DFT results

Formula & Symmetry & System & Theory & Remark & Result & experimental value \\
\hline
MnPtBr₆ & R3̄ & - & HISS & - & elastic Debye temperature 190.8 K & - \\
BaZnIn₃ & I4mm & - & DFT-HSE06 & - & theoretical band gap 0.00 eV & - \\
RhSi₂ & Fm3̄m & - & DFT-r2SCAN & - & density of states within about 0.2 eV of the Fermi level 0.321 states/eV per atom; mean Fermi velocity 8.765 10⁵ m/s; Drude plasma energy (mean over directions) 6.764 eV; resistivity times mean free path, ρλ (mean over directions) 9.924 10⁻¹⁶ Ω m² & - \\
RbLi₂YCl₆ & R3̄ & - & WC & doubtful: it includes the strain energy of another functional's geometry & formation energy -2.13 eV/atom & - \\
Ge₂S₃Se & Pm & (100) plane strained biaxially by +1% & DFT-HSE06 & - & theoretical band gap 0.88 eV & - \\
Rb₄MgP₂ & R3̄m & - & DFT-PBEsol & - & formation energy -0.30 eV/atom & - \\
MgCdSe₂ & P4̄m2 & - & DFT-HSE06 & - & theoretical smallest direct gap 2.476 eV & - \\
LaPtGe2Sn & I4mm & - & PET-OMat-S (machine-learned potential) & - & formation energy -0.68 eV/atom & - \\
CaMgC3 & Pmn21 & - & r2SCAN0 & - & theoretical band gap 2.76 eV & - \\
Sc₂SiSe & R3̄m & - & DFT (LDA) & without LO-TO splitting & highest zone-center phonon 367 cm-1 & - \\
GaSb₄P₂As₃ & I4̄m2 & - & DFT (LDA) & - & formation energy 0.23 eV/atom & - \\
SiGeBi₂Se₆ & P31m & - & r2SCAN+D3(BJ) & - & volume 27.7 Å³/atom & - \\
Al₃PAsSb & Cm & - & WC & - & theoretical smallest direct gap 0.790 eV & - \\
Mn₂ZnGaGe₂ & Cmcm & - & HSE12s & - & density of states within about 0.4 eV of the Fermi level 0.211 states/eV per atom; spin polarisation near the Fermi level 15.86 %; largest spin moment on one atom 4.397 μB & - \\
SnGe2SiSe8 & P-4 & - & AM05 & - & theoretical smallest direct gap 1.451 eV & - \\
Ba3Sc2S6 & I4/mmm & - & PET-OMat-S (machine-learned potential) & - & shear modulus (Hill average) 22.17 GPa; Young's modulus (Hill average) 57.62 GPa; elastic constant C11 80.57 GPa; elastic constant C12 42.54 GPa; elastic constant C13 26.77 GPa; elastic constant C33 79.40 GPa & - \\
Al₃PSb₂ & I4̄m2 & (001) plane strained biaxially by -3% & DFT-r2SCAN & - & theoretical smallest direct gap 1.115 eV & - \\
LaLuP2 & R-3m & - & HSE12s & - & theoretical band gap 0.00 eV & - \\
In₄PSb₃ & P4̄m2 & - & DFT-PBEsol & doubtful: two programs disagree under PBEsol & mean lattice thermal conductivity at 300 K 8.416 W/(m K); lattice thermal conductivity across the c axis at 300 K 9.088 W/(m K); lattice thermal conductivity along the c axis at 300 K 7.072 W/(m K); mean lattice thermal conductivity at 300 K with a single isotope of each element 8.455 W/(m K) & - \\
Cu₂CoSiS₄ & Pc & - & DFT-PBEsol & not the ground state & magnetic moment 0.37 μB/atom & - \\
Ba4Tl3InBi4 & Cm & - & DFT-HSE06 & - & theoretical smallest direct gap 1.158 eV; hole mass (harmonic mean over directions) 0.364 m_e & - \\
yttrium orthoniobate & P2/c & uniaxial strain ε = +2.4% along [100] & CHGNet 0.3.0 (machine-learned potential) & - & volume 12.8 Å³/atom & unstrained YNbO4 (C2/c): volume = 12.22 Å³/atom (diffraction) \\
NbMoSi₄C₆ & Pmm2 & - & MS1 & - & volume 11.4 Å³/atom & - \\
SnZnS₂ & R3m & - & rev-vdW-DF2 & - & volume 24.6 Å³/atom & - \\